gallium mononitride (space group Fmm2) by LDA (remark: doubtful: it relaxed to a cell whose proportions differ from the given one's by over 8%) -> atomic volume 12.4 Å^3/atom [experiment: GaN (P63mc): volume = 11.52 Å³/atom (diffraction)]
TiVGeSi$_{3}$ (space group C2) by SevenNet-l3i5 (machine-learned potential) -> atomic volume 13.8 Å^3/atom
ZnSiN2 (space group P3m1), -1% uniaxial strain along [0001] by PBE -> atomic volume 10.7 Å^3/atom
Hf$_{3}$Si$_{5}$C$_{8}$ (space group P-4) by PET-OMAD-S (machine-learned potential) (remark: without LO-TO splitting) -> highest Γ-point phonon frequency 788 cm^-1
TiTaCN (space group R3m) by r2SCAN+rVV10 -> D(E) averaged from about 0.2 eV below to about 0.2 eV above E$_{F}$ 0.317 states/eV per atom, mean carrier speed at the Fermi energy 7.044 10⁵ m/s
ordered Sc$_{0.4}$In$_{0.2}$Al$_{0.4}$N (space group R-3m) by r²SCAN (remark: without LO-TO splitting) -> highest Γ-point phonon frequency 734 cm^-1
zinc-blende SiGe (space group F-43m) by GFN1-xTB (tight binding) -> Hill shear modulus 39.03 GPa, Hill Young's modulus E$_{H}$ 100.0 GPa, relative energy vs. the R-3m polymorph 18.65 meV/atom
Ni3Pt (space group P-6m2) by SCAN (remark: doubtful: it includes the strain energy of another functional's geometry) -> heat of formation 0.01 eV per atom
ordered Mg$_{1.5}$Zn$_{0.5}$SiO$_{4}$ (space group R-3m) by SevenNet-0 (machine-learned potential) -> C44 96.26 GPa
Ti$_{4}$FePb$_{2}$ (space group I4/mcm) by PBE -> atomic volume 19.8 Å^3/atom
Pt (space group Fm-3m) by PBE -> D(E) averaged from about 0.2 eV below to about 0.2 eV above E$_{F}$ 1.885 states/eV per atom, mean carrier speed at the Fermi energy 4.117 10⁵ m/s, Hill shear modulus 62.84 GPa, Hill Young's modulus E$_{H}$ 174.3 GPa, C11 322.8 GPa, C12 224.5 GPa [experiment: shear modulus = 61 GPa (polycrystal, 291 K, pure, cast), Young's modulus = 170 GPa (fcc, 293 K), C11 = 346.7 GPa (cubic, single crystal), C12 = 250.7 GPa (cubic, single crystal)]
TeO2 (space group P43212), -1.6% biaxial strain in the (001) plane by PBE -> a-axis length 4.896 Å, lattice constant c 7.671 Å, density 5.764 g/cm^3, mean nearest-neighbour distance 1.915 Å, shortest O–X distance (X in the first shell) 1.915 Å, longest O bond length in the first coordination shell 1.915 Å [experiment: unstrained TeO2 (P41212): density = 5.9 g/cm³; unstrained TeO2 (paratellurite, tetragonal, P41212): a = 4.81, c = 7.613 Å]